* trigonal CoPt4Cu3 (space group P3m1): DFT-PBEsol atomic volume 13.4 A^3/atom
* UPt2In (space group I4/mmm), +3% biaxial strain in the (001) plane: OFR2 net magnetization 0.00 μB/atom
* La3Al15Hf5O37 (space group Cc): DFT-PBEsol (remark: doubtful: the cell isn't fully relaxed) Debye temperature (elastic) 513.7 K
* rhombohedral Li5HF4 (space group R-3m): vdW-DF (remark: doubtful: it includes the strain energy of another functional's geometry) enthalpy of formation -2.66 eV per atom
* tetragonal Na2HCl (space group P4/mmm): DFT (r2SCAN) enthalpy of formation -1.12 eV per atom
* zircon scandium vanadate: HSE06+BSE binding energy of the lowest zero-momentum exciton 0.763 eV, reflectance at 589 nm 14.73 %, refractive index at 589 nm 2.245
* K2Au (space group P6/mmm): AM05 DOS near EF (about ±0.2 eV) 0.331 states/eV per atom, average electron speed at the Fermi level 7.076 10⁵ m/s, G_VRH 2.39 GPa, Young's modulus (Voigt–Reuss–Hill average) 6.82 GPa, elastic stiffness c11 23.94 GPa, elastic stiffness c12 23.21 GPa
* Sn3Se2Te (space group Cmc21): SCAN calculated lowest direct band-gap energy E_dir 0.274 eV
* NdS3 (space group Cmcm), at 2 GPa: rev-vdW-DF2 longest center-to-vertex distance in the Nd coordination polyhedron 2.931 Å, volume change -3.341 %
* cubic cobalt monosilicide (space group P213), in the VSi lattice: hybrid DFT (HSE06) G_VRH 59.20 GPa, Young's modulus (Voigt–Reuss–Hill average) 117.6 GPa, elastic stiffness c11 97.47 GPa, elastic stiffness c12 9.31 GPa, elastic stiffness c44 72.12 GPa, Poisson's ratio νH in the Hill approximation -0.007; vs experiment: unstrained CoSi (P213): C11 = 354.3 GPa (single crystal, 6.5 K, sound velocities), C12 = 131.3 GPa (single crystal, 300 K), C44 = 115.9 GPa (single crystal, 300 K)
* monoclinic Ba2YInAg2S2Se4 (space group C2/m): DFT-PBEsol atomic volume 24.6 A^3/atom
* trigonal diiron silicide (space group P-3m1): DFT-PBEsol enthalpy of formation -0.48 eV per atom; vs experiment: Fe2Si (phase not stated): formation enthalpy = -0.269 eV/atom
* tetragonal Fe2Ni5Zn (space group I4/mmm): DFT-PBEsol lattice constant a 3.518 Å, unit-cell parameter c 14.00 Å, crystallographic density Dx 9.021 g/cm3, average nearest-neighbor distance 2.454 Å
* trigonal ordered GaTe0.125Se0.5S0.375 (space group P3m1): HSE06+D3 lattice constant a 3.736 Å, unit-cell parameter c 32.52 Å, crystallographic density Dx 4.638 g/cm3, average nearest-neighbor distance 2.428 Å, shortest Te–neighbor distance in the first coordination shell 2.577 Å, longest center-to-vertex distance in the Te coordination polyhedron 2.577 Å
* orthorhombic Cr3Zn (space group Cmmm): DFT-PBEsol enthalpy of formation 0.12 eV per atom
* trigonal MnFe2Co4Pt2 (space group P3m1): HISS (remark: doubtful: the cells may be in different spin or electronic states, so their differences needn't come from the stated change) DOS near EF (about ±0.2 eV) 0.282 states/eV per atom, spin polarisation of the electronic states near the Fermi level -21.25 %, maximum local spin moment 3.783 Bohr magnetons
* cubic NaAc2OsSe6 (space group Fm-3m): DFT (LDA) DOS near EF (about ±0.2 eV) 0.982 states/eV per atom
* Fe2TeSeS2 (space group Pm), at 12 GPa: HSE12s (remark: doubtful) calculated lowest direct band-gap energy E_dir 0.510 eV
* orthorhombic W2VSnS8 (space group Imm2), -2.25% (010) biaxial strain: PBEsol+DMFT maximum long-time d-shell magnetic moment in the paramagnetic phase 0.964 Bohr magnetons, largest instantaneous d-shell magnetic moment 1.946 Bohr magnetons, quasiparticle mass enhancement 2.136
* orthorhombic Ta3Ag (space group Cmmm), at 8 gigapascals: DFT (r2SCAN) atomic volume 17.0 A^3/atom
* tetragonal La3Ni2N6 (space group I4/mmm), at 1.5 gigapascals: PBEsol+DMFT maximum long-time d-shell magnetic moment in the paramagnetic phase 0.000 Bohr magnetons, largest instantaneous d-shell magnetic moment 1.105 Bohr magnetons, quasiparticle mass enhancement 1.036
* orthorhombic DyIrAl2 (space group Cmcm): MACE-MPA-0 (machine-learned potential) (remark: not the ground state) atomic volume 19.1 A^3/atom
* tetragonal NiGaSe2 (space group P-4m2), at 1.5 gigapascals: LAK DOS near EF (about ±0.2 eV) 0.673 states/eV per atom, average electron speed at the Fermi level 2.864 10⁵ m/s
* TaRhCoZn (space group F-43m): DFT (r2SCAN) (remark: doubtful: the cell is unstable against strain in DFT) G_VRH 73.87 GPa, Young's modulus (Voigt–Reuss–Hill average) 198.1 GPa, elastic stiffness c11 258.2 GPa, elastic stiffness c12 182.3 GPa, elastic stiffness c44 115.2 GPa, Poisson's ratio νH in the Hill approximation 0.341
* orthorhombic BeZnSnGeP4 (space group Aem2): DFT (r2SCAN) calculated energy band gap 0.74 eV
* InGa7Se5S3 (space group P3m1): PET-MAD-S 1.6+D3(BJ) (machine-learned potential) elastic stiffness c44 10.29 GPa, Poisson's ratio νH in the Hill approximation 0.255
* Co3RuNi4Si4 (space group P-1), +2% biaxial strain in the (100) plane: r2SCAN-L DOS near EF (about ±0.4 eV) 0.832 states/eV per atom
* Pb2HfTiO6 (space group P4/mmm): DFT-PBEsol direction-averaged hole mass mh (harmonic mean) 0.426 m_e, median optical transition energy 5.436 eV
* hexagonal MoPt5 (space group P-62m): DFT-PBEsol enthalpy of formation -0.19 eV per atom
* tetragonal MnCu2Zn (space group P4/mmm), (001) biaxial strain, ε∥ = -1.5%, ε⊥ = 0: hybrid DFT (HSE06) calculated energy band gap 0.00 eV
* ZrTaSn2Te8 (space group P2/m): HSE06+D3(BJ) (remark: doubtful: it includes the strain energy of another functional's geometry) enthalpy of formation -0.37 eV per atom
* tetragonal Sr2Pd4As3 (space group I-4m2), -1% (001) biaxial strain: DFT (r2SCAN) DOS near EF (about ±0.2 eV) 0.445 states/eV per atom, energy difference ΔE with respect to the unstrained lattice 1.940 meV per atom, mean biaxial stress (tension positive) -1.320 GPa